Simulation summary

YIn6GaN8 (space group P3m1) was studied in DFT (PBEsol), where its bulk modulus K equals 135 GPa.
Zr3Ti3Ge2P (space group P-62m) was studied in PET-OMat-S (machine-learned potential), where its bulk modulus K equals 133 GPa.
Within HISS, Cd4TaNbN6 (space group C2) is found to have a bulk modulus K of 130 GPa.
Within hybrid DFT (HSE06), HfNb2N (space group P4/nmm) is found to have a bulk modulus K of 212 GPa.
Within PET-OMat-S (machine-learned potential), Zr4TiCu (space group P4/mmm) is found to have a bulk modulus K of 94 GPa.
In the lab, NaTaF6 (Fm-3m) shows a bulk modulus of 14.47 GPa (high-pressure powder diffraction). Within PET-MAD-S 1.6 (machine-learned potential), sodium hexafluorotantalate (space group Fm-3m) is found to have a bulk modulus K of 26 GPa.
Mn3Ru (space group Pm-3m) was studied in PET-OMat-S (machine-learned potential), where its bulk modulus K equals 134 GPa.
Within MACE-MPA-0 (machine-learned potential), CuPt4 (space group I4/m) is found to have a bulk modulus K of 227 GPa.
Mg2HgSn (space group Fm-3m) was studied in DFT (LDA), where its bulk modulus K equals 54 GPa.
Within DFT (PBEsol), Nb5Cr (space group Cmmm) is found to have a bulk modulus K of 189 GPa.
Within DFT (PBEsol), InGa4Al3N8 (space group R3m) is found to have a bulk modulus K of 183 GPa.
Within hybrid DFT (HSE06), Ag4Mg2InGa (space group P4/mmm) is found to have a bulk modulus K of 75 GPa.
Within hybrid DFT (HSE06), Hf2Zr2C (space group P-3m1) is found to have a bulk modulus K of 122 GPa.
Hf3SnO8 (space group P-43m) was studied in DFT (PBEsol), where its bulk modulus K equals 239 GPa.
Within PET-OMat-S+D3(BJ) (machine-learned potential), InGaS2 (space group C2/c) is found to have a bulk modulus K of 24 GPa.
Mg2YZn3 (space group P4/mmm) was studied in HSE12s, where its bulk modulus K equals 52 GPa.
Within DFT (PBEsol), Ti5Pd3 (space group P4/mmm) is found to have a bulk modulus K of 159 GPa.
TiRh2Cu (space group P4/mmm) was studied in PET-OMat-S (machine-learned potential), where its bulk modulus K equals 191 GPa.
Within DFT (LDA), CsRbHCl (space group R3m) is found to have a bulk modulus K of 15 GPa.
Within DFT (PBEsol), Mg2PtPd (space group I4/mmm) is found to have a bulk modulus K of 121 GPa.
Within MACE-MPA-0 (machine-learned potential), CrAuSe4 (space group P2/m) is found to have a bulk modulus K of 41 GPa.
Within PET-MAD-S 1.6+D3(BJ) (machine-learned potential), Rb2Pt (space group Fm-3m) is found to have a bulk modulus K of 18 GPa.
Zr4GaSnC2 (space group P-6m2) was studied in DFT (PBEsol), where its bulk modulus K equals 140 GPa.
Within DFT (PBEsol), CuHg2GaTeS3 (space group Cm) is found to have a bulk modulus K of 63 GPa.